Computed values

| formula | space group | system | functional | remark | formation energy per atom [eV atom⁻¹] | observed |
|---|---|---|---|---|---|---|
| MgTaAg₆ | P4/mmm, No. 123 | - | DFT-HSE06 | - | 0.27 | - |
| FeRh2Al3 | P4/mmm | - | DFT-r2SCAN | - | -0.85 | - |
| NaLiRaSnTe4 | I-4 | - | DFT-r2SCAN | - | -1.07 | - |
| anti-rutile Ti₂N | - | - | DFT-HSE06 | doubtful: it includes the strain energy of another functional's geometry | -1.43 | formation enthalpy = -397.4 kJ/mol (handbook value quoted as experimental) |
| Pt₄NiGa | Cmmm, No. 65 | ferromagnetic order | DFT-PBEsol | - | -0.33 | - |
| Hg₂Al₃GaTe₈ | C2, No. 5 | - | DFT (LDA) | doubtful: it includes the strain energy of another functional's geometry | -0.31 | - |
| V₃N | P6₃22, No. 182 | - | WC | doubtful: it includes the strain energy of another functional's geometry | -0.90 | - |
| MnFe₄Ni₁₅ | P4/mmm, No. 123 | - | DFT-r2SCAN | - | -0.15 | - |
| Zr₂Pd₂InP | I4̄2d, No. 122 | - | DFT-r2SCAN | - | -0.79 | - |
| RbNaRuF₆ | P312, No. 149 | - | DFT-PBEsol | - | -2.28 | - |
| Co₂Ti₃Al₃ | P4/mmm, No. 123 | - | DFT-HSE06 | - | -0.35 | - |
| Ta2Cr3C2N3 | P3m1 | - | LAK | doubtful: it includes the strain energy of another functional's geometry | -0.26 | - |
| Al₃NAs₂ | P3̄m1, No. 164 | - | rVV10 | - | -0.12 | - |
| La₃CuTiS₇ | P6₃, No. 173 | - | vdW-DF3-opt2 | doubtful: it includes the strain energy of another functional's geometry | -1.94 | - |
| Ba3SiO | Pm-3m | - | DFT-PBEsol | - | -1.21 | - |
| Cd2LaPt | Cmcm | - | GAM | doubtful: it includes the strain energy of another functional's geometry | -0.42 | - |